First-principles data

DFT-PBEsol predicts that La2TiCoO6 (Fm-3m) (at 16 GPa) has a calculated energy band gap of 0.0 eV. DFT-PBEsol predicts that ordered AlP₀.₂₅Sb₀.₇₅ (Pmm2, No. 25) has a calculated energy band gap of 0.5 eV. r2SCAN+D3(BJ) gives Zn₃Sn₅O₈ (zinc tin oxide) (P4mm, No. 99) a calculated energy band gap of 0.0 eV. DFT-PBEsol gives TbCuIn (P-62m) (-0.75% biaxial strain in the (0001) plane) a calculated energy band gap of 0.0 eV. WC predicts that cubic perovskite LaAlO₃ has a calculated energy band gap of 3.5 eV. As measured, LaAlO3 (perovskite) has a band gap of 5.6 eV (d-state bandgap). PBE0@PBE gives wurtzite ZnS (initial structure: wurtzite) a calculated energy band gap of 4.0 eV. In experiments on it, the band gap is 3.91 eV (2H, 2 K, gap at Gamma). DFT-PBEsol gives Cd2SeTe (R-3m) (-1.2% uniaxial strain along [0001]) a calculated energy band gap of 0.0 eV. revTPSS gives HfZr3O8 (Pm) (+2.4% biaxial strain in the (001) plane) a calculated energy band gap of 4.4 eV. GW (G0W0 from PBE) gives rock-salt CaO (Fm-3m) (at 9 GPa) a calculated energy band gap of 5.9 eV. As measured, CaO (NaCl type, Fm-3m) at ambient pressure has a band gap of 7.0 eV (approximate value). DFT (LDA) gives VHfSSe₃ (P3m1, No. 156) (ferromagnetically ordered) a calculated energy band gap of 0.0 eV. DFT-PBEsol gives Ti₃P₂S₃ (P-62m, No. 189) (constrained to the Hf₃P₂S₃ lattice) a calculated energy band gap of 0.0 eV. HSE03 predicts that BiTaO₄ (bismuth tantalum oxide) (Cmmm, No. 65) has a calculated energy band gap of 2.6 eV. In experiments on BiTaO4 (phase not stated), the band gap is 2.7 eV. SCAN gives CdVO₃ (cadmium vanadium oxide) (P4mm, No. 99) a calculated energy band gap of 0.0 eV. DFT-r2SCAN predicts that Zn₃InScO₆ (zinc indium scandium oxide) (R3m, No. 160) (+3% uniaxial deformation along [11-20]) has a calculated energy band gap of 1.4 eV. WC predicts that SiZrO₄ (P-4m2, No. 115) (pressurized to 3 GPa) has a calculated energy band gap of 1.8 eV. When SiZrO4 (I41/amd) at ambient pressure is measured, the band gap is 7.1 eV (estimate from synchrotron-excited luminescence spectra). DFT-r2SCAN predicts that Al2B2N3Sb (P3m1) (at 10 GPa) has a calculated energy band gap of 0.0 eV. GW (G0W0 from PBE) gives B₂NAs (P-6m2, No. 187) a calculated energy band gap of 0.6 eV. DFT-PBEsol predicts that the Ca-Pb-Sn compound Ca₂PbSn₅ (Pmmm, No. 47) (shear strain of +3% between the [100] and [001] directions) has a calculated energy band gap of 0.0 eV. DFT-PBEsol gives the W-Pt-Pd compound WPtPd (Imm2, No. 44) ((001) biaxial strain, ε = -1.2%) a calculated energy band gap of 0.0 eV. PBE0@PBE gives W₂Mo₂SSe₇ (P3m1, No. 156) a calculated energy band gap of 1.7 eV. PBE0@PBE gives H2SeO3 (P1) (at 2 GPa) a calculated energy band gap of 6.6 eV. HSE06@PBE predicts that GeBi₂Sb₂Se₇ (P3m1, No. 156) (remark: doubtful: the step to a band edge, which was taken from another method's bands, may not hold here) has a calculated energy band gap of 0.3 eV. PBEsol+U gives BaCaCr₂O₆ (barium calcium chromium oxide) (P4/mmm, No. 123) (ferromagnetically ordered) a calculated energy band gap of 0.0 eV. GW (G0W0 from PBE) predicts that Rb2PbCl6 (Fm-3m) has a calculated energy band gap of 2.9 eV. r2SCAN+rVV10 gives MgCu2-type BaPd₂ a calculated energy band gap of 0.0 eV. DFT-HSE06 predicts that Ga₃Al₃N₅P (P3m1, No. 156) has a calculated energy band gap of 0.0 eV. PBE+D3(BJ) predicts that HfZrTiTe₆ (hafnium zirconium titanium telluride) (P3m1, No. 156) (+1.5% biaxial strain in (0001), no Poisson relaxation) has a calculated energy band gap of 0.0 eV. DFT-r2SCAN predicts that Sr₂CaTi₂O₇ (strontium calcium titanium oxide) (I4mm, No. 107) (+1.5% uniaxial deformation along [001]) has a calculated energy band gap of 2.3 eV. DFT-PBEsol predicts that GeSi₂N₄ (Cc, No. 9) (-3% uniaxial deformation along [001]) has a calculated energy band gap of 3.3 eV. DFT-HSE06 predicts that a sheet of SbInSe2Te has a calculated energy band gap of 1.1 eV. DFT-PBE predicts that MnZnO₂ (manganese zinc oxide) (I4₁/amd, No. 141) has a calculated energy band gap of 0.0 eV. DFT-PBEsol gives PtZnGe2 (P-3m1) a calculated energy band gap of 0.0 eV.